Simulation summary

compound, space group, system, method, remark, result, expt.
CsCl-type ZnMn, -, -, r2SCAN meta-GGA, -, largest atomic moment 3.82 μB; magnetisation 0.00 T; size of the spin polarisation at Fermi level 0.00 %; lead of parallel spins over the best other order -27 meV per magnetic atom, "Mn0.50Zn0.50 (alloy, β1, CsCl type, Pm-3m): ordered moment = 3.4 μB (for Mn, canted, total Mn moment, neutron diffraction)"
La2SnI8 (lanthanum tin iodide), C2/m, -, r²SCAN+rVV10, -, formation energy -1.41 eV per atom, -
BiZn2VO6, P-1, -, HSEsol, -, calculated band gap 4.14 eV, "band gap = 2.4 eV (powder, diffuse reflectance)"
NdFeO3 (neodymium iron oxide), Pnma, -, r2SCAN meta-GGA, -, volume 11.9 Å³ per atom, "volume = 11.82 Å³/atom (293 K, diffraction)"
chalcopyrite BeSiAs2, -, -, r²SCANh, -, calculated least direct gap 1.77 eV; density 4.12 g/cm³; energy above competing phases -123 meV/atom, -
BiInS (bismuth indium sulfide), Pnma, (001) facet, "HSE06, as a correction to r²SCAN+rVV10", -, ionisation energy by HSE06 5.46 eV; electron affinity by HSE06 at the most stable face 4.44 eV, -
Ag2MgSiS4, Pc, -, HSE06+D3, -, net magnetic moment 0.00 μB per atom, -
Ga4HgAs4S, Cm, -, r²SCAN+rVV10, -, net magnetic moment 0.00 μB per atom, -
Ti-Ir-Ga compound Ti6Ir7Ga16, Fm-3m, -, r2SCAN meta-GGA, -, net magnetic moment 0.00 μB per atom, -
NiGa7B8F32, P1, -, r2SCAN meta-GGA, the magnetic order is undecided, net magnetic moment 0.02 μB per atom, -
Ba3Sb2O, Pbam, -, r²SCAN+rVV10, -, bulk modulus 35 GPa, -
Ti3CuS (titanium copper sulfide), Cmcm, -, HSE06 hybrid DFT, -, calculated band gap 0.00 eV, -
Ti6Ga2N (titanium gallium nitride), P-3m1, -, r2SCAN meta-GGA, -, formation energy -0.78 eV per atom, -
Ti3NbN4 (titanium niobium nitride), Pm-3m, (100) facet, RPBE, -, adsorption energy of H by RPBE 0.02 eV, -
SnBe2GeP4, I-4, -, r²SCAN+rVV10, -, bulk modulus 86 GPa, -
CaIrB, Pnma, -, r2SCAN meta-GGA, -, bulk modulus 75 GPa, -
Ni2CrTe3 (nickel chromium telluride), P21/m, -, r²SCAN+rVV10, -, formation energy -0.23 eV per atom, -
WO2F2, Pmc21, Ru on the W site, "the study of a defect (r²SCAN+rVV10, against HSE06's band edges)", -, "defect's formation energy in mid-gap, under the growth that favours it 2.59 eV", -
Zr2NTe, P63/mmc, -, r2SCAN meta-GGA, -, bulk modulus 144 GPa, -
Ti-Rh compound TiRh3, Pm-3m, -, r2SCAN meta-GGA, -, density 10.62 g/cm³; cohesive energy 5.92 eV/atom; states at Fermi level 0.825 per eV per atom, density = 10.51 g/cm³
Dy2O3, P-3m1, interstitial Ni, "r²SCAN, against HSE06's band edges", 4f levels left out, "defect's donor level, below the conduction-band bottom 1.70 eV; defect's acceptor level, above the valence-band top 4.49 eV; defect's deepest level, from the nearer band edge 2.86 eV", -
6H-SiC, P63mc, B on Si's site, "r²SCAN, against HSE06's band edges", -, "defect's deepest level, from the nearer band edge 0.42 eV; defect's acceptor level, above the valence-band top 0.42 eV", -
BaLaO (barium lanthanum oxide), P4/nmm, (102) facet, r²SCAN+rVV10, -, work function 2.53 eV, -
Bi14MoO24, P1, interstitial Be, "r²SCAN, against HSE06's band edges", -, "defect's donor level, below the conduction-band bottom 0.81 eV; defect's deepest level, from the nearer band edge 0.81 eV", -
ScSnTe3 (scandium tin telluride), P21/m, -, r2SCAN meta-GGA, -, bulk modulus 21 GPa, -
Nb4Ge2C, Fd-3m, -, r2SCAN meta-GGA, -, formation energy -0.52 eV per atom, -
MgSr2TeO6, C2/m, -, HSE06+D3, -, volume 12.0 Å³ per atom, -
Ga4GeSb2Te, I-42m, -, HSE06+D3, -, net magnetic moment 0.00 μB per atom, -
Sr4Bi2O, I4mm, -, G₀W₀@r²SCAN, -, calculated band gap by G0W0 1.92 eV, -
Li2TcF6, P-31m, -, r²SCAN+rVV10, -, largest atomic moment 1.74 μB; magnetisation 0.00 T; lead of parallel spins over the best other order -2 meV per magnetic atom, -
NbSi (niobium silicide), Cmcm, -, r²SCAN+rVV10, -, bulk modulus 200 GPa, -
Sc4Ti3O12, P-1, -, HSE06 hybrid DFT, -, calculated band gap 4.45 eV, -